Simulation summary

monoclinic C$_{12}$H$_7$FeNO$_3$S$_3$ (P2$_1$) by r²SCAN+rVV10 -> avg. Bader vol. (N) 11.7 Å³, avg. Bader vol. (H) 6.6 Å³, avg. Bader vol. (Fe) 10.2 Å³, avg. Bader vol. (C) 10.3 Å³, avg. Bader vol. (O) 20.1 Å³, avg. Bader vol. (S) 26.6 Å³
SrAuZnGe2 (I-4m2) by r²SCAN -> worst-axis ρ$_{0λ}$ 21.1 ×10⁻¹⁶ Ω m²
monoclinic La$_7$Rh$_5$ (C2/m) by r²SCAN -> shortest La–Rh bond length 2.85 Å
C36 TiCr2 (P63/mmc) by r²SCAN -> volume 13.2 Å³ per atom [measured: volume = 14.05 Å³/atom (diffraction)]
orthorhombic La$_2$Ir$_2$Au (Immm) by r²SCAN (remark: elastically unstable) -> elastic constant C$_{44}$ 13.2 GPa, elastic constant C$_{55}$ 24.9 GPa, elastic constant C$_{66}$ -1.2 GPa
monoclinic Tl$_2$PdF$_8$ (C2/m) by r²SCAN -> electron effective mass m$_n$* (density of states) 0.51 m₀, conduction-band effective DOS at 300 K 9.1e+18 cm⁻³, separation between the lowest conduction band and the next one of the same spin 1.33 eV, effective hole mass 5.9 m₀, m$_h$* (DOS) 8.7 m₀, effective density of states for holes at T = 300 K 6.5e+20 cm⁻³
triclinic C$_{14}$H$_{17}$NO$_3$ (P-1) by r²SCAN+rVV10 -> electron band mass 5.70 m₀
trigonal Ta$_2$NbTe$_2$S$_4$ (P3m1) by r²SCAN+rVV10 -> magnetic moment at the Nb site -0.34 μB
monoclinic SrTi(PO$_4$)$_2$ (C2/m) by r²SCAN -> Ti quadrupolar coupling constant C$_Q$ (absolute value) 29.4 MHz, frequency of the uppermost Ti NQR line 6.29 MHz, P-site V$_{zz}$ -2.91 ×10²¹ V/m², P-site field-gradient asymmetry parameter 0.13
monoclinic MnGa$_2$Br$_8$ (C2/m) by r²SCAN+U+rVV10 -> ratio of bulk modulus to shear modulus 1.96, speed of sound (longitudinal) 2.14 km s⁻¹, shear wave velocity 1.18 km s⁻¹, Debye-averaged speed of sound 1.32 km s⁻¹, Debye temperature T$_D$ 125 K, κ$_L$,min 0.26 W/m·K
AgAu5Zn2 (Immm) by r²SCAN -> mean interband ε″ (800–2500 nm) 30
RbK2CdF5 (Immm) by r²SCAN -> electron effective mass m$_n$* (density of states) 0.55 m₀, conduction-band effective DOS at 300 K 1e+19 cm⁻³, E$_{CB2}$ − E$_{CB1}$ 2.65 eV, effective hole mass 1.9 m₀, m$_h$* (DOS) 7.1 m₀, effective density of states for holes at T = 300 K 4.7e+20 cm⁻³
Cs3I2Cl (P-3m1) by r²SCAN+rVV10 -> I-site V$_{zz}$ 1.91 ×10²¹ V/m², I-site field-gradient asymmetry parameter 0.00, I quadrupolar coupling constant C$_Q$ (absolute value) 31.8 MHz, frequency of the uppermost I NQR line 9.55 MHz, Cl-site V$_{zz}$ -0.72 ×10²¹ V/m², Cl-site field-gradient asymmetry parameter 0.00
rhombohedral Tl$_2$CaO$_2$ (R-3m) by r²SCAN+rVV10 -> Tl-site V$_{zz}$ -16.4 ×10²¹ V/m², Tl-site field-gradient asymmetry parameter 0.00, Ca-site V$_{zz}$ 1.11 ×10²¹ V/m², Ca-site field-gradient asymmetry parameter 0.00, Ca quadrupolar coupling constant C$_Q$ (absolute value) 1.10 MHz, frequency of the uppermost Ca NQR line 0.235 MHz
TaS2 (P63/mmc) by r²SCAN+rVV10 -> mean net atomic charge of Ta from Bader analysis 1.87 e, mean net atomic charge of S from Bader analysis -0.93 e
ZrFeNiSi2 (I-4m2) by r²SCAN -> worst-axis ρ$_{0λ}$ 20.0 ×10⁻¹⁶ Ω m²
Ba3AgGa4 (Pmmn) by r²SCAN -> real part of the relative permittivity at 633 nm 0.10, imaginary part of the relative permittivity at 633 nm 18
monoclinic Na$_3$LaCe$_2$S$_6$ (C2/m) by r²SCAN+rVV10 -> effective density of states for holes at T = 300 K 1.3e+21 cm⁻³, energy offset ΔE to the next same-spin valence band 0.00 eV, magnitude of the VBM offset between spin channels 2.07 eV
tetragonal Pt$_5$SnSi (P4/mmm) by r²SCAN -> width of the photon-energy range with hyperbolic dispersion 0.00 eV, mean interband ε″ (800–2500 nm) 35
C12H9ClN4O6 (P21) by r²SCAN -> r2SCAN band gap without spin-orbit coupling 2.10 eV
tetragonal CaSnGeCl$_6$ (P4$_2$nm) by r²SCAN+rVV10 -> E$_{form}$ -1.59 eV per atom
rhombohedral Zn$_3$In$_2$Se$_6$ (R3) by r²SCAN+rVV10 -> energy separation ΔE to the next valence band 0.01 eV
tetragonal CrBe$_{12}$ (I4/mmm) by r²SCAN -> bulk modulus 120 GPa
orthorhombic yttrium oxynitrate (YO(NO$_3$)) (Pcca) by r²SCAN+rVV10 -> volume 11.4 Å³ per atom